Calculated properties

Compound	Symmetry	Case	Method	Remark	Total magnetic moment per atom [μB/atom]	measured
VZnCu$_{2}$S$_{4}$	I$\bar{4}$	-	HSE06	-	0.1	-
OsK$_{2}$Br$_{6}$	Fm$\bar{3}$m	-	SCAN	-	0.2	-
GaNi$_{2}$Co	P4/mmm	-2% biaxial strain parallel to (001)	LDA (VWN)	-	0.4	-
Mn5Pt4Au	P4/mmm	spins alternating (100) planes	r2SCAN	-	0.0	-
ErPdSb	F-43m	-	r2SCAN	-	1.0	-
CrBiTe2	R-3m	at 1.5 GPa	HSE06	-	0.0	-
CrFe3	Pm-3n	-	r2SCAN	doubtful	1.4	-
VPbS$_{3}$	Cmc2$_{1}$	alternating spin-up and spin-down (001) planes	LC-ωPBE	-	0.0	-
LiCu2F6	P321	-	TPSS	-	0.3	-
AgZn$_{2}$Fe	P4/mmm	-	PBEsol	-	0.5	-
Co$_{2}$Au$_{2}$TeO$_{6}$	C2/m	(010) in-plane biaxial strain of +4.5%, no out-of-plane cell relaxation	optB86b-vdW+SOC	-	0.5	-
In$_{4}$Cr$_{2}$Ca	I4/mmm	-	r2SCAN+rVV10	not the ground state	1.1	-
HNiOCl	Cm	magnetic ordering: 120° spiral	HSE06	-	0.0	-
AuHgNi$_{10}$	C2/m	+2.25% [010]/[100] shear strain	PBEsol	-	0.4	-
C14H20CuF12N2O2	P2/c	-	HSE06+D3(BJ)	-	0.0	-
ZnCoCa$_{2}$O$_{2}$S$_{2}$	P3m1	-	PBEsol+SOC	-	0.4	-
full-Heusler Co$_{2}$MnGe	-	-3% biaxial strain parallel to (001)	HSE06	-	1.3	unstrained Co2MnGe (Fm-3m): saturation moment per atom 1.25 μB (polycrystal, 4.2 K, magnetisation at 70 kOe)
ZrV$_{4}$S$_{10}$	P$\bar{3}$m1	in the Hf$_{4}$ZrS$_{10}$ lattice	rev-vdW-DF2	-	0.3	-
V2MnIr9	P4/mmm	-	PBEsol	not the ground state	0.2	-
K2TaRuO6	Fm-3m	-	r2SCAN-L	not the ground state	0.2	-
CrPt3As2	Ibam	-	r2SCAN	not the ground state	0.5	-
NiFe$_{7}$	Pmmm	-0.75% biaxial strain parallel to (001)	optPBE-vdW	-	2.2	-
Ag$_{2}$U	Cmcm	-	r2SCAN	-	1.1	-
SnZrNi$_{2}$O$_{6}$	R3	alternating spin-up and spin-down (0001) planes	optB88-vdW	-	0.0	-
SnFe$_{2}$Ba$_{3}$O$_{9}$	P$\bar{3}$m1	-	HLE17	-	0.5	-
AuPt$_{4}$CrP	P4/mmm	in the CrPt$_{4}$CoP lattice	PBEsol	-	0.5	-
Pd$_{3}$Cu$_{5}$Co	Imm2	-	r2SCAN	-	0.3	-
CsMnBr3	P63/mmc	-2% biaxial strain in the (0001) plane	HSE06	not the ground state	1.0	-
TiLiAu	I4mm	-	PBEsol+SOC	not the ground state	0.2	-
FeMn$_{3}$Sc$_{2}$	P6$_{3}$/mmc	-	SOGGA	-	0.2	-
FeGeAl	I4mm	-	r2SCAN	-	0.3	-
V$_{2}$W$_{2}$STe$_{7}$	P3m1	-	LAK	-	0.2	-